TaTi (P4/mmm) was studied in PBEsol, where its density of states within about 0.2 eV of the Fermi level equals 1.716 states/eV per atom. The neutral strontium vacancy in Sn$_2$Rh$_2$Sr (P4/nmm) (30-atom host supercell, chemical potentials taken from the elemental phases) was studied in SOGGA (remark: doubtful: it includes the strain energy of another functional's geometry), where its formation energy equals 3.8 eV. A neutral Ti vacancy (site 1 of 4) in Ti9NbZn2 (P4/mmm) (24-atom cell) was studied in HISS (remark: doubtful: the average over energy may be far from the value at the Fermi level itself, and can even change the other way), where its density of states within about 0.4 eV of the Fermi level equals 0.838 states/eV per atom. Within r2SCAN, TiCr$_2$NiO$_6$ (R3) is found to have a largest spin moment on one atom of 2.590 μB. Within PBEsol, the (001) surface of K2IrO4 (C2/m) (17.4 Å film) is found to have a net magnetic moment of 0.1 μB/atom. Within PBEsol, the (100) surface plane of Ga$_2$In$_3$Te$_3$Se$_2$ (I4/mmm) (thickness t = 4.2 Å) (remark: doubtful) is found to have a density of states within about 0.2 eV of the Fermi level of 0.275 states/eV per atom. Within LDA, the neutral cadmium vacancy (site 4 of 5) in ZnCd$_5$S$_3$Se$_3$ (Cm) (24-atom host supercell) (remark: doubtful: the moment doesn't fit the electron count, so bands are partly filled on this k-mesh) is found to have a net spin moment of the cell of 0.500 μB and a largest spin moment on one atom of 0.079 μB. A neutral Cu-on-Al antisite (9-fold site) in PtCu2Al2 (P3m1) (30-atom cell, from the pure elements) was studied in r2SCAN, where its formation energy equals 1.2 eV. Within optB88-vdW, a (101) slab of RbIF (≈8-Å-thick layer with the outermost Rb substituted by K, indices in the ordered crystal's lattice basis) is found to have an electron affinity of 3.0 eV. V$_6$GeAs (Pm$\bar{3}$) was studied in PBEsol+DMFT, where its calculated band gap equals 0.0 eV. Palladium replacing cobalt (next to 1 Fe, 4 Sb and 3 Sc) in Co$_2$FeScSb$_2$ (Pmn2$_1$) (on 1 of 8 sublattice sites) was studied in r2SCAN, where its density of states within about 0.4 eV of the Fermi level equals 0.448 states/eV per atom, its spin polarisation near the Fermi level equals 38.52 %, its net spin moment of the cell equals 13.03 μB and its largest spin moment on one atom equals 3.152 μB. Within r2SCAN, Ni$_2$Cr (I4/mmm) is found to have a volume of 11 Å³/atom. Within PET-OMat-S+D3(BJ) (machine-learned potential), Ga$_5$InTeSe$_5$ (Cm) is found to have a lowest optical phonon at the zone centre (negative if imaginary) of 44.40 cm⁻¹. SnNiCoZr (F$\bar{4}$3m) was studied in MACE-MPA-0 (machine-learned potential), where its formation energy equals -0.4 eV/atom. The neutral niobium vacancy in a sheet of Nb$_2$MnS$_6$ (27-atom host supercell) was studied in PBEsol (remark: not the ground state), where its work function equals 5.6 eV. Within r2SCAN+D3(BJ), neutral tellurium on the vanadium site (next to 3 Se and 3 Te) in V$_2$Hf$_3$Se$_9$Te (P3m1) (45-atom host supercell, chemical potentials taken from the elemental phases) (remark: doubtful: it includes the strain energy of another functional's geometry) is found to have a formation energy of 2.4 eV. The (100) surface plane of In$_2$Ni$_2$Ca (I4/mmm) (thickness t = 4.3 Å) was studied in HISS, where its calculated band gap equals 0.0 eV. Within PBEsol, CsFrH$_2$O$_2$ (Cm) is found to have a bulk modulus of 23 GPa. Cd$_2$CsBO$_3$Cl$_2$ (R32) was studied in r2SCAN, where its formation energy equals -1.9 eV/atom. Within LDA, the (100) surface plane of AlInAsSb (Pmmn) (thickness t = 12.5 Å) (remark: doubtful: it includes the strain energy of another functional's geometry) is found to have a surface energy of 0.5 J/m2. Cu$_2$Ir (P$\bar{3}$m1) was studied in PET-OMat-S (machine-learned potential), where its formation energy equals 0.1 eV/atom. Arsenic replacing silicon in pentaniobium trisilicide (Nb$_5$Si$_3$) (P6$_3$/mcm) (on 1 of 12 sublattice sites) was studied in r2SCAN, where its substitution energy equals 0.0 eV. InCd$_2$CuSe$_4$ (Cm) was studied in PBEsol, where its calculated band gap equals 0.0 eV. In the lab, InCd2CuSe4 (alloy, F-43m) shows a band gap of 1.05 eV. Within r2SCAN+rVV10, the (110) surface plane of CuPt$_4$Co$_3$ (P4/mmm) (thickness t = 9.5 Å) is found to have a net magnetic moment of 1.0 μB/atom. A two-dimensional crystal of RhTeBr (C2/m) (thickness 1 layer) was studied in rVV10, where its cleavage energy equals 0.4 J/m2. Within r2SCAN+D3(BJ)-ATM+SOC, the (110) surface plane of CuZr$_2$Hf (P4/mmm) (thickness t = 4.4 Å) is found to have a work function of 3.9 eV. Within r2SCAN, the neutral zinc vacancy (next to 4 S) in ZnCd$_3$S$_3$Te (P1) (32-atom host supercell, chemical potentials taken from the elemental phases) is found to have a formation energy of 3.9 eV. Within HSE06+D3(BJ), Al substituting for Ga (site 2 of 4) in In4Ga4SeTe7 (Pm) (1 in 8) (remark: doubtful: it includes the strain energy of another functional's geometry) is found to have a substitution energy of 0.0 eV. Within OFR2, Bi3SbSeTe5 (Imm2) (remark: doubtful: it includes the strain energy of another functional's geometry) is found to have an energy of mixing from Sb4SeTe5 and Bi4SeTe5 in the Imm2 structure of 0.226 meV/atom. The neutral nitrogen vacancy (site 8 of 8) in Al$_2$Ga$_3$In$_3$N$_8$ (Pm) (32-atom host supercell, chemical potentials taken from the elemental phases) was studied in PET-OMat-S (machine-learned potential), where its formation energy equals 2.4 eV. Palladium replacing lead in lead(IV) oxide (PbO$_2$) (Pnma) (on 1 of 8 sublattice sites) was studied in PBEsol, where its substitution energy equals 1.7 eV. Within HSE06, AlGa$_3$N$_4$ (R3m) is found to have a lattice constant a of 3.157 Å and a lattice constant c of 30.94 Å.